Hf4Ru intermetallic [I4/m] was studied in HSE06, where its mean atomic volume equals 20.3 Å^3/atom.

Ca2O2Cl3 [C2/m] was studied in r2SCAN, where its near-Fermi-level density of states (DOS, window half-width ≈ 0.4 eV) equals 0.391 states/eV per atom.

gallium aluminum antimonide (Ga3AlSb4) [Amm2] (+1.2% uniaxial deformation along [001]) was studied in HSEsol, where its calculated band gap equals 0.95 eV.

strontium platinum germanide (Sr2PtGe) [Amm2] was studied in PET-OMAD-S (machine-learned potential), where its bulk modulus K equals 47 GPa.

Within LDA, lanthanum gallium germanide (La2GaGe) [Fm-3m] is found to have a ΔEf of -0.62 eV/atom.

magnesium lead fluoride (MgPbF6) [R-3] was studied in HSE06, where its calculated band gap equals 5.44 eV.

rhombohedral LaAlO3 (+0.8% uniaxial deformation along [0001]) was studied in MS1, where its mean atomic volume equals 11.0 Å^3/atom. Measurements on unstrained LaAlO3 (R-3c) find a volume of 10.85 Å³/atom (diffraction).

Within PBEsol, BaIn2TeSe3 [C2] is found to have a conduction-band effective mass of 0.31 mₑ.

Within r2SCAN, copper fluoride (CuF3) [R-3c] ((10-10) plane strained biaxially by -1.2%) (remark: without LO-TO splitting) is found to have a highest Γ-point phonon frequency of 588 cm⁻¹.

copper manganese indium sulfide (CuMn2InS4) [I-42m] was studied in TASK, where its net magnetization equals 0.00 μB per atom.

strontium zinc silicide (SrZnSi) [P6_3/mmc] was studied in r²SCAN+D4, where its calculated band gap equals 0.00 eV.

Within PBEsol, Rh2FeAl intermetallic [P4/mmm] is found to have a polycrystalline P-wave velocity of 6.159 km s⁻¹, a polycrystalline transverse sound velocity of 3.270 km s⁻¹ and a θD^el of 462.1 K.

Cr4Ru intermetallic [I4/m] was studied in WC, where its near-Fermi-level density of states (DOS, window half-width ≈ 0.2 eV) equals 1.166 states/eV per atom.

Within DD-r²SCANH, Sn2HfSiO8 [C2/m] is found to have a calculated minimum direct band gap of 5.493 eV.

MgHfNi2 intermetallic [Fm-3m] was studied in r²SCAN+rVV10, where its near-Fermi-level density of states (DOS, window half-width ≈ 0.2 eV) equals 0.632 states/eV per atom and its average electron speed at the Fermi level equals 5.383 10⁵ m/s.

Within PBEsol, MoCu3 [P4/mmm] is found to have a basal-plane resistivity scaling figure of merit (ρ0λ) of 6.639 10⁻¹⁶ Ω m² and a ρλ product along [001] of 15.32 10⁻¹⁶ Ω m².

Within r2SCAN, Sr6STeSe4 [C2/m] (on the lattice of Ba6STeSe4) is found to have a lowest Γ-point phonon frequency excluding acoustic modes (imaginary reported as negative) of 50.90 cm⁻¹, a relative permittivity εr (electronic contribution, averaged over directions) of 4.490 and a long-wavelength refractive index n∞ averaged over polarisation directions of 2.119.

Within r2SCAN, Eu4STe3 [C2/m] is found to have a ΔEf of -2.08 eV/atom.

Within PBEsol, Ta2Si3C4Ge [I-4m2] ((110) plane strained biaxially by -1.5%) is found to have a mean atomic volume of 13.4 Å^3/atom.

Within r2SCAN, magnesium scandium oxide (MgSc2O4) [Imma] is found to have a calculated band gap of 4.76 eV.

Within HSE06, SrZnO2 [R-3m] (-1.2% biaxial strain in the (0001) plane) is found to have an a-axis length of 3.782 Å, a lattice parameter c of 18.12 Å, a theoretical density of 4.107 g cm⁻³, an average distance from each atom to its closest neighbor of 1.946 Å, a d_min(Zn–first shell) of 1.753 Å and a longest Zn bond length in the first coordination shell of 1.753 Å.

Within r2SCAN, Mg2SSe [R-3m] (at a pressure of 2.5 GPa) is found to have a lowest Γ-point phonon frequency excluding acoustic modes (imaginary reported as negative) of 149.1 cm⁻¹, an isotropic average of the lattice thermal conductivity tensor at 300 K of 7.237 W m-1 K-1, a basal-plane (⊥ c) lattice thermal conductivity at T = 300 K of 7.100 W m-1 K-1, a κL along the c axis at 300 K of 7.511 W m-1 K-1 and a lattice thermal conductivity (κxx + κyy + κzz)/3 at 300 K with one isotope per element of 7.526 W m-1 K-1.

Within r2SCAN, Heusler TiNi2In is found to have a ΔEf of -0.38 eV/atom. Measurements on TiNi2In (Fm-3m) find a formation enthalpy of -114 kJ/mol (298 K, direct reaction calorimetry).

Sr2LuAsO6 [C2/m] was studied in WC, where its calculated minimum direct band gap equals 3.655 eV.

GaAl4PSb4 [R3m] (+3% equibiaxial strain in (0001), other strain components zero) was studied in PBEsol (remark: without LO-TO splitting), where its highest Γ-point phonon frequency equals 397 cm⁻¹.

strontium calcium titanium oxide (SrCaTi2O6) [Imm2] was studied in PBEsol, where its mean atomic volume equals 11.4 Å^3/atom.

Ta3VC2 [Pm] was studied in PBEsol, where its bulk resistivity at room temperature equals 22.1 micro-ohm cm.

Within SevenNet-0+D3(BJ) (machine-learned potential), rubidium potassium copper antimonide (RbK4CuSb2) [R-3m] is found to have a C11 of 30.94 GPa, a C12 of 12.71 GPa, a C13 of 8.88 GPa, a C33 of 36.72 GPa and a C44 of -0.84 GPa.

Sn3NbS2Se3 [P3m1] was studied in r²SCAN+rVV10 (remark: without LO-TO splitting), where its highest Γ-point phonon frequency equals 356 cm⁻¹.

Within HISS, strontium magnesium hydride (SrMg2H6) [P-31m] ((11-20) plane strained biaxially by -1.5%) is found to have a calculated band gap of 4.47 eV.

Ag2Al intermetallic [Cmcm] was studied in r2SCAN, where its near-Fermi-level density of states (DOS, window half-width ≈ 0.4 eV) equals 0.258 states/eV per atom.

RbIBr2 [P6_3/mmc] was studied in HSE06, where its ΔEf equals -1.09 eV/atom.